GaCl3 (C2/m): theory against experiment

Formation energy. Calculations give -1.257 eV/atom with DFT-LDA, -1.247 eV/atom with BEEF-vdW, with its ensemble's spread, -1.242 eV/atom with HSE06 hybrid DFT, -1.272 eV/atom with optB88-vdW, -1.315 eV/atom with PET-MAD (a learned potential that was trained on r2SCAN), at its own relaxed structure and not DFT's, -1.155 eV/atom with DFT (PBE), -1.308 eV/atom with r2SCAN meta-GGA, -1.247 eV/atom with PBE0, -1.297 eV/atom with HSE06+D3, -1.349 eV/atom with r2SCAN+D4, -1.252 eV/atom with r2SCAN-L, -1.222 eV/atom with vdW-DF-cx, -1.151 eV/atom with DFT (PBEsol) and -1.334 eV/atom with r2SCANh. Experiment gives -525 kJ/mol, or -1.36 eV/atom (formation enthalpy, 298 K, thermochemical tables).

Volume. Calculations give 26.29 Å³/atom with DFT-LDA, 31.07 Å³/atom with r2SCAN meta-GGA, 28.73 Å³/atom with optB86b-vdW, 43.76 Å³/atom with revTPSS, 31.79 Å³/atom with HSEsol, 30.33 Å³/atom with vdW-DF-cx, 29.07 Å³/atom with rev-vdW-DF2, 29.34 Å³/atom with revPBE+D3, 29.64 Å³/atom with PBE+D3, 29.74 Å³/atom with r2SCAN-L, 36.41 Å³/atom with HSE06 hybrid DFT, 36.48 Å³/atom with PBE0, 28.71 Å³/atom with LAK and 37.63 Å³/atom with DFT (PBE). Measurements give 29.31 Å³/atom (diffraction).